DFT results

β-indium monoselenide, free-standing 2D crystal, 2-layer | HSE06@PBE | calculated band-gap energy: 1.69 eV; vs lab value: bulk InSe (P63/mmc): band gap 1.27 eV (300 K, optical absorption)
rock-salt strontium sulfide(001) surface, 12.0 Å slab | PBE+D3(BJ) | calculated band-gap energy: 2.88 eV; vs lab value: bulk SrS (Fm-3m): band gap 4.32 eV (an indirect gap, at an unstated temperature)
KYAl8 in C2/m, (010) surface, 4.3 Å film | DFT-LDA | calculated band-gap energy: 0.00 eV
ZnWO4 in P2/c, (001) surface, 5.0 Å film | HSE06@PBE | calculated band-gap energy: 5.72 eV
Ga3PAs2 in Imm2, (100) surface, 5.9 Å film | HSE03 | calculated band-gap energy: 0.66 eV
tetragonal iron(II) telluride | PBE+D3(BJ) | calculated band-gap energy: 0.00 eV
3R-molybdenum disulphide in No. 160, free-standing 2D crystal, layer count 1 | DFT (PBEsol) | calculated band-gap energy: 1.66 eV
trigonal CoNi₂ in No. 164 | r2SCAN meta-GGA | calculated band-gap energy: 0.00 eV
silicon nitride, (0001)-oriented film, thickness ≈ 7 Å, As substituted for the outermost N | DFT-LDA | calculated band-gap energy: 1.17 eV
rhombohedral Pb₅SSe₂Te₂(112̄0) surface in No. 160, 4.4 Å slab | r2SCAN meta-GGA | calculated band-gap energy: 1.77 eV
monoclinic Ge₂Si in No. 12 | GLLB-SC | calculated band-gap energy: 0.82 eV
monoclinic zinc metaphosphate(001) surface in No. 15, 9.5 Å slab | DFT (PBE) | calculated band-gap energy: 2.42 eV
cubic Y₄P₂Se₃ in No. 215 | HSE06 hybrid DFT | calculated band-gap energy: 0.86 eV
monoclinic ordered Zr₀.₅Hf₀.₅O₂ in No. 11 | HSE06@PBE | calculated band-gap energy: 6.46 eV
antifluorite rubidium selenide(111) surface, 9.2 Å slab | HSE06@PBE | calculated band-gap energy: 2.56 eV
rhombohedral AlIn₂GaO₆ in No. 146 | HSE06@PBE | calculated band-gap energy: 3.48 eV